the (100) spinel MnSc2Se4 surface was studied in DFT-r2SCAN, where its ionisation energy equals 5.8 eV. PbZn3Ni36O40 (P-1) was studied in DFT-HSE06 (remark: the magnetic order is undecided), where its magnetic moment equals 0.1 μ_B/atom. InSeS (P21/c) was studied in G0W0 from r2SCAN (with r2SCAN's spin-orbit coupling added), where its theoretical Eg^dir (G0W0+SOC) equals 2.52 eV and its lowest direct bandgap relative to the fundamental bandgap (one-shot GW with spin-orbit interaction) equals 0.30 eV. Within DFT-r2SCAN, K2MnP2 (Ibam) is found to have a mass per unit volume of 2.34 g cm⁻³, an energy above the convex hull of competing phases of 123 meV per atom, a crystal binding energy relative to isolated atoms of 2.86 eV per atom and a D(EF) of 0.20 per eV per atom. BaSnO2 (P2_1/c) was studied in r2SCANh, where its theoretical minimum vertical gap between the valence and conduction bands equals 2.32 eV. Within DFT-r2SCAN, the (30-31) CeRh3B2 surface (P6/mmm) is found to have a WF of 3.9 eV. Within DFT-r2SCAN, Nb7B6C3 (Cmmm) is found to have a shear modulus of 214 GPa and an E-modulus of 516 GPa. In experiments on GaAl3O6 (alloy, R-3c), the band gap is 7.88 eV (film, XPS energy-loss onset). GaAl3O6 (R-3) was studied in DD-RSH-CAM, where its theoretical band gap energy Eg from DD-RSH-CAM equals 8.72 eV. the (11-20) Mo2Fe3Si surface (P6_3/mmc) was studied in DFT-r2SCAN (remark: on (11−20), N next to Fe, H to Fe and Mo), where its dissociation barrier of adsorbed NH3 (r2SCAN) equals 0.91 eV, its r²SCAN co-adsorption energy of adjacent NH3 fragments equals -1.17 eV and its transition-state energy ETS for dissociative adsorption of NH3 (r²SCAN) equals -0.092 eV. Within r2SCAN+rVV10, Nb3Sb3Te4 (I-42m) is found to have a formation energy of -0.4 eV per atom. Within DFT-r2SCAN, BaSrCuSi (R3m) is found to have a magnetic moment of 0.0 μ_B/atom. As measured, La3Al (Pm-3m) has a Debye temperature of 160 K (single crystal, calorimetric, T^3 term of the low-temperature heat capacity in 5 T). Ni3Sn-type La3Al (P6_3/mmc) was studied in r2SCAN, from the elastic constants, where its longitudinal sound velocity vl (polycrystalline average) equals 3.32 km s⁻¹, its shear-wave speed in the polycrystal equals 1.84 km s⁻¹ and its Debye characteristic temperature from elastic data equals 194 K. Mn2Fe3Ga3 (Pmmm) was studied in DFT-r2SCAN, where its largest atom-resolved magnetic moment equals 3.16 μ_B, its μ_0M_s equals 1.52 T, its magnitude of the spin polarisation P at the Fermi energy equals 19 % and its energy advantage of parallel spin alignment over the best alternative arrangement equals 34 meV per magnetic atom. Within RPBE, a (001) slab of copper magnesium tin selenide (Cu2MgSnSe4) (I-42m) (remark: relaxed again to a volume 9% larger than its try's) is found to have a H adsorption energy (RPBE) of 0.93 eV. HfSnO4 (P2/c) was studied in a search for surface states (r2SCAN) (remark: may differ on a face or cut of like energy), where its theoretical Eg(surface, semilocal) equals 2.85 eV. the (105) La3Ni4P4O2 surface (I4/mmm) (no spin) was studied in DFT-PBEsol, where its surface energy per unit area equals 1.1 J/m².